* Ti5VAl2C4 in P3m1: GGA-PBEsol room-temperature resistivity 32.7 micro-ohm cm
* ordered W0.5Mo0.5Pt in P4/mmm, tetragonal: GGA-PBEsol room-temperature resistivity 23.7 micro-ohm cm
* TiNi2Al in P63/mmc: r²SCAN room-temperature resistivity 26.0 micro-ohm cm
* HfZr2O in Cmmm, on the lattice of HfTi2O: r²SCAN room-temperature resistivity 12.1 micro-ohm cm
* YRuSi in P4/nmm, tetragonal, in the YNiSi lattice: r²SCAN room-temperature resistivity 35.3 micro-ohm cm
* Ta2VCN2 in Pm, monoclinic: r²SCAN room-temperature resistivity 32.5 micro-ohm cm
* CaScS2 in P4/mmm: GGA-PBEsol room-temperature resistivity 29.0 micro-ohm cm
* orthorhombic tungsten phosphide, uniaxially strained by -2% along [100]: GGA-PBEsol room-temperature resistivity 37.2 micro-ohm cm [measured: unstrained WP (orthorhombic MnP-type (B31), Pnma): resistivity 40 μΩ cm (single crystal, 295 K, four-probe resistivity)]
* YAu2Mg2 in I4/mmm, on the lattice of YAu2Al2: r²SCAN room-temperature resistivity 17.3 micro-ohm cm
* Y2Sc2Sn2N in I4/mmm, tetragonal: r²SCAN room-temperature resistivity 95.9 micro-ohm cm
* Ta2Ru in P-3m1, trigonal: r²SCAN room-temperature resistivity 12.1 micro-ohm cm
* ordered W1.5Mo0.5Co in Fmm2, orthorhombic: GGA-PBEsol room-temperature resistivity 62.9 micro-ohm cm
* LaScNi2Sn2 in P-3m1, trigonal: GGA-PBEsol room-temperature resistivity 29.8 micro-ohm cm
* Sc3ZrSb2 in P-4m2, tetragonal: GGA-PBEsol room-temperature resistivity 45.5 micro-ohm cm
* AgScZr2 in Pmm2, orthorhombic: r²SCAN (remark: doubtful) room-temperature resistivity 101.1 micro-ohm cm
* Nb4InC2Te in P-6m2, hexagonal: r²SCAN room-temperature resistivity 49.3 micro-ohm cm
* SrAgAl6 in P4/mmm: GGA-PBEsol room-temperature resistivity 17.0 micro-ohm cm
* Hf2TiN2 in R-3m, on the lattice of Hf2ZrN2: GGA-PBEsol room-temperature resistivity 97.9 micro-ohm cm
* TaTiSi in P-62m, hexagonal: r²SCAN room-temperature resistivity 94.1 micro-ohm cm
* Ti3Al in Pmmn: GGA-PBEsol room-temperature resistivity 85.8 micro-ohm cm [measured: Ti3Al (P63/mmc): resistivity 210 μΩ cm]
* ZrNb2WP4 in Pmm2: GGA-PBEsol room-temperature resistivity 47.7 micro-ohm cm
* La2PtNiB2N2 in P-4m2: GGA-PBEsol room-temperature resistivity 27.3 micro-ohm cm
* TaNb3C3 in R3m: r²SCAN (remark: doubtful) room-temperature resistivity 92.8 micro-ohm cm
* Ta2Mo3Ni in R-3m, rhombohedral: r²SCAN (remark: doubtful) room-temperature resistivity 78.8 micro-ohm cm
* RhPdO2 in R-3m, rhombohedral: GGA-PBEsol room-temperature resistivity 10.1 micro-ohm cm [measured: resistivity 10 μΩ cm (in the basal plane, 300 K, ion-beam-patterned bar)]
* W3Ti in Pmm2, orthorhombic, in the W3Mo lattice: r²SCAN room-temperature resistivity 62.0 micro-ohm cm
* Zr2Pd4ZnAl in P-3m1, trigonal: GGA-PBEsol room-temperature resistivity 25.2 micro-ohm cm
* NbTiC2 in Pmmn: GGA-PBEsol room-temperature resistivity 17.9 micro-ohm cm
* RhCu3 in Pmmm, orthorhombic: r²SCAN room-temperature resistivity 12.2 micro-ohm cm
* Ta3AsP2 in P-6m2, hexagonal: r²SCAN (remark: doubtful) room-temperature resistivity 22.6 micro-ohm cm
* Mg2RuGa in Imm2: r²SCAN room-temperature resistivity 23.4 micro-ohm cm
* Mo7Ir in Pm-3: GGA-PBEsol room-temperature resistivity 28.6 micro-ohm cm